Simulation summary

| Formula | Symmetry | Case | Functional | Remark | Result | expt. |
|---|---|---|---|---|---|---|
| MnS2 | Pnnm | - | PBEsol | not the ground state | E_form -0.7 eV/atom | MnS2 (Pa-3): formation enthalpy -210 kJ/mol, or -0.72 eV/atom (298 K, thermochemical tables) |
| ordered Ge0.25Si0.75 | P3m1 | biaxial ε_∥ = -1.2%, (0001) plane | PBE0@PBE | - | calculated minimum direct band gap 1.981 eV | - |
| Gd2Ir3Si5 | Ibam | - | PBE+U | - | lattice parameter a 10.01 Å; lattice constant b 11.54 Å; c 5.868 Å | - |
| NbRu3O8 | Cmmm | -1.5% strain applied along the [100] axis | PBE | - | volume 11 Å3/atom | - |
| Li2ZnMnO4 | P-6m2 | - | PET-OMat-S (machine-learned potential) | - | c44 56.07 GPa | - |
| Zr2HF | P-4m2 | under 6 GPa pressure | PBEsol | - | volume 14 Å3/atom | - |
| ZrGe3Si2N8 | C2 | biaxial ε_∥ = -3%, (001) plane | PBEsol | - | volume 11 Å3/atom | - |
| MoSn2 | P6_222 | - | MACE-MPA-0 (machine-learned potential) | - | G_H 50.13 GPa; modulus of elasticity (Hill average) 128.0 GPa; c11 141.3 GPa; c12 43.95 GPa; c13 74.35 GPa; c33 234.8 GPa | - |
| GeTiCSn | R3m | - | LDA | - | volume 18 Å3/atom | - |
| Sr3NCl3 | Pm-3m | - | PBE+D3 | doubtful | direction-averaged optical dielectric constant 4.771; long-wavelength index of refraction (isotropic average) 2.184 | - |
| α-Mg | - | - | PBE | doubtful | mean Fermi speed 9.215 10⁵ m/s | - |
| LiCuBr2 | P-4m2 | +1.5% biaxial strain in (001), no Poisson relaxation | PBE+D3(BJ) | - | energy difference ΔE with respect to the unstrained lattice 1.399 meV atom⁻¹; average in-plane stress (tensile positive) 0.728 GPa | - |